Simulation summary

Tl2Sn2S3 [C2/c], Ge substituting for Sn, 1 in 8 by RS-DDH → calculated largest spacing between adjacent energy levels near the Fermi level 1.287 eV, calculated energy of the lowest unoccupied state relative to the highest occupied state 1.287 eV
Hg5CdS6 [P1, triclinic], neutral Hg_S center (next to 2 Hg), 24-atom supercell by r2SCAN+D3(BJ) → calculated largest spacing between adjacent energy levels near the Fermi level 0.593 eV, calculated energy of the lowest unoccupied state relative to the highest occupied state 0.593 eV
TaLiNa2S4 [P-42m, tetragonal], neutral V_Li center, 32-atom supercell by r²SCAN → calculated largest spacing between adjacent energy levels near the Fermi level 3.235 eV, calculated energy of the lowest unoccupied state relative to the highest occupied state 0.000 eV
perovskite SnCdO3, Au_Cd center, substitution level 1/8 by DD-RSH-CAM → calculated largest spacing between adjacent energy levels near the Fermi level 2.760 eV, calculated energy of the lowest unoccupied state relative to the highest occupied state 2.760 eV, total spin magnetic moment of the cell 1 μB, maximum spin magnetic moment on a single atom 0.581 μB [experiment: undoped SnCdO3 (Pnma): band gap 3.0 eV (powder)]
Sb2Te3 [Fdd2, orthorhombic] by LDA → calculated largest spacing between adjacent energy levels near the Fermi level 0.229 eV, calculated energy of the lowest unoccupied state relative to the highest occupied state 0.229 eV [experiment: Sb2Te3 (rhombohedral, R-3m): band gap 0.3 eV]
CuGdO2 [P63/mmc, hexagonal], Eu_Gd center, substitution level 1/8 by HSE (remark: doubtful) → calculated largest spacing between adjacent energy levels near the Fermi level 2.153 eV
Ag3PS4 [Pmn21, orthorhombic], I_S center (site 2 of 3), substitution level 1/16 by DD-r2SCANH → calculated largest spacing between adjacent energy levels near the Fermi level 1.369 eV, calculated energy of the lowest unoccupied state relative to the highest occupied state 1.369 eV, total spin magnetic moment of the cell 1 μB, maximum spin magnetic moment on a single atom 0.232 μB [experiment: undoped Ag3PS4 (Pmn21): band gap 2.43 eV (powder, diffuse reflectance)]
BiLa2O5 [C2, monoclinic] by r²SCAN → calculated largest spacing between adjacent energy levels near the Fermi level 1.305 eV, calculated energy of the lowest unoccupied state relative to the highest occupied state 1.305 eV
PtCaF6 [R-3, rhombohedral], Mg_Ca center, substitution level 1/4 by HSE → calculated largest spacing between adjacent energy levels near the Fermi level 4.337 eV, calculated energy of the lowest unoccupied state relative to the highest occupied state 4.337 eV
NiMg2O3 [P-3m1, trigonal], neutral V_Mg center, 54-atom supercell by HSE → calculated largest spacing between adjacent energy levels near the Fermi level 2.896 eV, calculated energy of the lowest unoccupied state relative to the highest occupied state 0.381 eV, total spin magnetic moment of the cell 16 μB, maximum spin magnetic moment on a single atom 1.727 μB
OsLi4H6 [R-3c, rhombohedral], Re_Os center, substitution level 1/4 by r2SCAN+SOC → calculated largest spacing between adjacent energy levels near the Fermi level 1.955 eV, calculated energy of the lowest unoccupied state relative to the highest occupied state 0.489 eV
BiCa2I [R-3m, rhombohedral] by B3LYP → calculated largest spacing between adjacent energy levels near the Fermi level 2.022 eV, calculated energy of the lowest unoccupied state relative to the highest occupied state 2.022 eV
Pb8Se3Te5 [Pmm2, orthorhombic], neutral V_Te center (site 2 of 3), 32-atom supercell by HSE → calculated largest spacing between adjacent energy levels near the Fermi level 0.326 eV, calculated energy of the lowest unoccupied state relative to the highest occupied state 0.212 eV
Zn2SnCdO4 [Pm, monoclinic], neutral V_Zn center (site 1 of 2), 32-atom supercell by vdW-DF-cx (remark: doubtful: a label or description may not fit the structure that was computed) → calculated largest spacing between adjacent energy levels near the Fermi level 0.773 eV, calculated energy of the lowest unoccupied state relative to the highest occupied state 0.507 eV
GeSi13 [R3, rhombohedral], Sn_Si center (site 2 of 5), substitution level 1/39 by HSE (remark: doubtful: the cell isn't fully relaxed) → calculated largest spacing between adjacent energy levels near the Fermi level 1.102 eV, calculated energy of the lowest unoccupied state relative to the highest occupied state 1.102 eV
TiBaO3 [Amm2, orthorhombic] by HSE → calculated largest spacing between adjacent energy levels near the Fermi level 3.572 eV, calculated energy of the lowest unoccupied state relative to the highest occupied state 3.572 eV [experiment: TiBaO3 (tetragonal, P4mm): band gap 3.3 eV]
In7GaP3As5 [P1], neutral As vacancy (site 3 of 5), 32-atom cell by GGA-PBEsol → calculated largest spacing between adjacent energy levels near the Fermi level 0.278 eV, calculated energy of the lowest unoccupied state relative to the highest occupied state 0.000 eV
CaPbSn2O6 [Amm2], neutral O vacancy (site 2 of 4), 30-atom cell by r²SCAN → calculated largest spacing between adjacent energy levels near the Fermi level 1.900 eV, calculated energy of the lowest unoccupied state relative to the highest occupied state 1.900 eV
Sb4O5Cl2 [P21/c, monoclinic], Se_Cl center, substitution level 1/8 by HSE → calculated largest spacing between adjacent energy levels near the Fermi level 2.136 eV, calculated energy of the lowest unoccupied state relative to the highest occupied state 1.252 eV, total spin magnetic moment of the cell 1 μB, maximum spin magnetic moment on a single atom 0.478 μB [experiment: undoped Sb4O5Cl2 (monoclinic, P21/c): band gap 3.37 eV (powder, UV-vis diffuse reflectance)]
Bi3Sb3S4Te5 [P1, triclinic], Si_Bi center (next to 3 S and 3 Te), substitution level 1/6 by BEEF-vdW → calculated largest spacing between adjacent energy levels near the Fermi level 0.617 eV, calculated energy of the lowest unoccupied state relative to the highest occupied state 0.000 eV
Al3GaIn4N8 [P3m1, trigonal] by GGA-PBEsol → calculated largest spacing between adjacent energy levels near the Fermi level 0.539 eV, calculated energy of the lowest unoccupied state relative to the highest occupied state 0.539 eV
two-layer pseudowollastonite (CaSiO3), Bi_Si center (site 1 of 2), substitution level 1/6 by evGW0@r2SCAN (remark: doubtful) → calculated largest spacing between adjacent energy levels near the Fermi level 3.676 eV
AlGa6YN8 [P-42m, tetragonal] by r²SCAN → calculated largest spacing between adjacent energy levels near the Fermi level 2.170 eV, calculated energy of the lowest unoccupied state relative to the highest occupied state 2.170 eV
K2H2AlOF5 [Cmcm], Hg substituting for Al, 1 in 4 by HSE → calculated largest spacing between adjacent energy levels near the Fermi level 4.312 eV, calculated energy of the lowest unoccupied state relative to the highest occupied state 2.271 eV, total spin magnetic moment of the cell 1 μB, maximum spin magnetic moment on a single atom 0.381 μB